{"formula": "cadmium germanium arsenide", "sg": "Amm2", "case": "ε_biax = +2% in the (001) plane", "xc": "GGA-PBE", "lattice constant a [Å]": 8.652, "lattice constant b [Å]": 8.554, "lattice constant c [Å]": 11.78, "density [g/cm³]": 5.102, "mean distance to the nearest neighbour [Å]": 2.528, "shortest distance from Ge to its first shell of neighbours [Å]": 2.472, "expt.": "unstrained CdGeAs2 (chalcopyrite, I-42d): density 5.6 g/cm³ (pycnometric)"}
{"formula": "Sn4Ni3", "sg": "C2/m", "xc": "GGA-PBEsol", "lattice constant a [Å]": 12.12, "lattice constant b [Å]": 4.034, "lattice constant c [Å]": 5.188, "density [g/cm³]": 8.839, "mean distance to the nearest neighbour [Å]": 2.571, "β of the conventional cell [°]": 105.4, "expt.": "a = 12.214, b = 4.06, c = 5.219 Å (diffraction, on the paper's own axes), density 8.64 g/cm³"}
{"formula": "MnHgTe2", "sg": "P-4m2", "xc": "GGA-PBE", "lattice constant a [Å]": 4.570, "lattice constant c [Å]": 6.415, "density [g/cm³]": 6.330, "mean distance to the nearest neighbour [Å]": 2.753, "shortest distance from Te to its first shell of neighbours [Å]": 2.712, "longest distance from Te to its first shell of neighbours [Å]": 2.876}
{"formula": "InAlAsSb", "sg": "P3m1", "case": "-3% uniaxial strain along [11-20]", "xc": "DFT-LDA", "lattice constant a [Å]": 4.267, "lattice constant c [Å]": 7.117, "density [g/cm³]": 5.117, "mean distance to the nearest neighbour [Å]": 2.575, "shortest distance from As to its first shell of neighbours [Å]": 2.520, "longest distance from As to its first shell of neighbours [Å]": 2.612}
{"formula": "Zr3GeO8", "sg": "I-42m", "case": "ε_biax = +1.6% in the (001) plane", "xc": "GGA-PBEsol", "lattice constant a [Å]": 5.083, "lattice constant c [Å]": 10.32, "density [g/cm³]": 5.908, "mean distance to the nearest neighbour [Å]": 1.961, "shortest distance from O to its first shell of neighbours [Å]": 1.795, "longest distance from O to its first shell of neighbours [Å]": 2.162, "expt.": "unstrained Zr3GeO8 (I-42m): a = 5.005, c = 10.452 Å (diffraction)"}
{"formula": "ordered CdSe0.5Te0.5", "sg": "P3m1", "case": "ε_biax = +2.25% in the (0001) plane", "xc": "GGA-PBE", "lattice constant a [Å]": 4.619, "lattice constant c [Å]": 7.269, "density [g/cm³]": 5.333, "mean distance to the nearest neighbour [Å]": 2.745, "shortest distance from Cd to its first shell of neighbours [Å]": 2.686, "longest distance from Cd to its first shell of neighbours [Å]": 2.865}
{"formula": "CoPtGe3", "sg": "Pnma", "xc": "GGA-PBE", "lattice constant a [Å]": 16.63, "lattice constant b [Å]": 3.107, "lattice constant c [Å]": 6.233}
{"formula": "1T-hafnium diselenide", "sg": "P-3m1", "case": "-0.8% axial strain in the [11-20] direction", "xc": "PBE+D3(BJ)", "lattice constant a [Å]": 3.710, "lattice constant c [Å]": 6.088, "density [g/cm³]": 7.735, "mean distance to the nearest neighbour [Å]": 2.662, "shortest distance from Hf to its first shell of neighbours [Å]": 2.662, "longest distance from Hf to its first shell of neighbours [Å]": 2.668, "expt.": "unstrained HfSe2 (P-3m1): density 7.46 g/cm³; unstrained HfSe2 (octahedral coordination, P-3m1): a = 3.748, c = 6.159 Å"}
{"formula": "GaBiSe2Te", "sg": "P3m1", "xc": "r²SCAN+D3(BJ)", "lattice constant a [Å]": 4.017, "lattice constant c [Å]": 29.03, "density [g/cm³]": 6.929, "mean distance to the nearest neighbour [Å]": 2.800, "shortest distance from Ga to its first shell of neighbours [Å]": 2.584, "longest distance from Ga to its first shell of neighbours [Å]": 2.899}
{"formula": "Li4ScNbN4", "sg": "P2/m", "case": "-2% uniaxial strain along [100]", "xc": "GGA-PBEsol", "lattice constant a [Å]": 5.279, "lattice constant b [Å]": 3.177, "lattice constant c [Å]": 5.512, "density [g/cm³]": 3.981, "mean distance to the nearest neighbour [Å]": 2.026, "shortest distance from N to its first shell of neighbours [Å]": 1.967}
{"formula": "Hf3TiN4", "sg": "P21/m", "xc": "GGA-PBEsol", "lattice constant a [Å]": 6.257, "lattice constant b [Å]": 3.139, "lattice constant c [Å]": 8.873, "density [g/cm³]": 12.18, "mean distance to the nearest neighbour [Å]": 2.179, "β of the conventional cell [°]": 90.15}
{"formula": "NiCO3", "sg": "R-3c", "xc": "r2SCAN meta-GGA", "lattice constant a [Å]": 4.597, "lattice constant c [Å]": 14.62, "density [g/cm³]": 4.420, "mean distance to the nearest neighbour [Å]": 1.445, "expt.": "a = 4.612, c = 14.735 Å (diffraction), density 4.4 g/cm³"}